Simulation summary

* GaO₂H₂F(111̄) surface (P1̄, #2), against: InP: band alignment (HSE06, as a correction to r2SCAN+rVV10) (remark: about 0.5 eV more on a face of like energy) ΔE_c relative to InP (HSE06, most stable surface) -0.05 eV, lower of the HSE06 electron and hole injection barriers from InP -0.05 eV
* Al₁₇PdCo₂₁Te₂ (I4mm, #107): DFT-r2SCAN max. atomic moment 2.19 μ_B, magnetization 0.15 T, spin polarization ratio at the Fermi energy (absolute value) 18 %, energetic preference for ferromagnetism over the lowest-lying alternative ordering -6 meV per magnetic atom
* BiLa₃O₆ (R3̄, #148): HSEsol calculated smallest valence-to-conduction band separation at the same k-point 3.86 eV, calculated E_g^SOC 3.42 eV, ρ_calc 6.81 g/cm^3, decomposition energy (negative if stable) 60 meV per atom
* Ga2Al7 (Immm): DFT-r2SCAN volume per atom 16.1 Å³/atom
* CdGa₂O₄ (cadmium gallate) (Pnma, #62): DFT-HSE06 calculated E_g 3.17 eV [expt.: CdGa2O4 (Fd-3m): band gap = 3.5 eV (powder, diffuse reflectance)]
* CaCu3Ti4O12 (Im-3): DFT-r2SCAN shear modulus μ 123 GPa, E 312 GPa [expt.: Young's modulus = 256 GPa (powder, instrumented indentation)]
* Ru₃Sr₂O₈(311̄) surface (C2/m, #12): DFT-r2SCAN specific surface energy 0.93 J/m2
* Hf3Zn5 (R-3m): DFT-r2SCAN volume per atom 16.6 Å³/atom
* RhIn₇Ca₄O₁₆ (Pm, #6): DFT-HSE06 calculated E_g 2.46 eV
* Cu₆CsO₈ (Immm, #71): DFT-r2SCAN ρ_calc 3.21 g/cm^3, decomposition energy (negative if stable) 96 meV per atom, cohesive energy per atom 3.84 eV/atom, electronic density of states at the Fermi level N(E_F) 0.22 per eV per atom
* NbAlN₂ (P6₃/mmc, #194): HSEsol volume per atom 9.2 Å³/atom
* Pt₇MgLu₆ (R3̄, #148), Heᵢ: MS2 (remark: in a cell of 14 atoms) E_b of one added He atom -2.22 eV, ΔV on adding one He atom 8.8 Å^3
* Zn₄Li₁₃N₇ (R3m, #160): DFT-HSE06 calculated smallest valence-to-conduction band separation at the same k-point 2.09 eV
* Cr₄YC₄ (I4/m, #87): DFT-r2SCAN volume per atom 10.8 Å³/atom
* SnAg₆F₁₂ (R3̄, #148): DFT-r2SCAN (remark: the magnetic order is undecided) magnetic moment per atom 0.11 μB per atom
* Hf₃La₂N₆(101̄) surface (C2/m, #12): DFT-r2SCAN specific surface energy 0.92 J/m2